DFT results

Calculations on RuGa2 (Fddd, No. 70) with vdW-DF-cx yield a theoretical energy gap of 0.13 eV. When it is measured, the optical gap is 0.85 eV (300 K, direct).
Calculations on yttrium hexaboride (Pm-3m, No. 221) with r²SCANh yield a Debye temperature (ΘD) of 738 K. Experimentally, it has a Debye temperature of 706 K (CaB6-type cubic, single crystal, calorimetric, low-temperature specific heat).
With CAM-B3LYP, we obtain for CuNb3O8 (P21/c) (on the r2SCAN structure) a theoretical direct gap Eg^dir of 4.72 eV. In experiments on CuNb3O8 (P21/c), the smallest direct gap is 1.45 eV (powder, optical absorption edge).
Calculations on cerium monosilicide (Pnma, No. 62) with AM05 yield a cell volume per atom of 22.2 Å³ per atom. In experiments on CeSi (Pnma), the volume is 24.42 Å³/atom (diffraction).
Calculations on anhydrous lithium hydroxide (P4/nmm, No. 129) with SCAN yield a formation energy of -1.66 eV per atom. In the lab, it shows a formation enthalpy of -487.23 kJ/mol (298 K).
Calculations on layered lithium cobalt dioxide (lattice parameters and atomic positions from r2SCAN+U) with HSE06 yield a theoretical direct gap Eg^dir of 4.31 eV.
Calculations on Ba2BiInS5 (Cmc21) with PBEsol yield a unit-cell edge length a of 4.146 Å, a unit-cell parameter b of 18.164 Å and a lattice constant c of 12.661 Å. As measured, Ba2BiInS5 (Cmc21) has a = 4.253, b = 18.252, c = 12.685 Å (293 K, diffraction, on the paper's own axes).
Calculations on 2H-molybdenum(IV) selenide with LDA yield an electronic part of the relative permittivity (εel) of 14.1. When it is measured, the electronic permittivity is 17.1 (2H, in the basal plane, infrared reflectivity).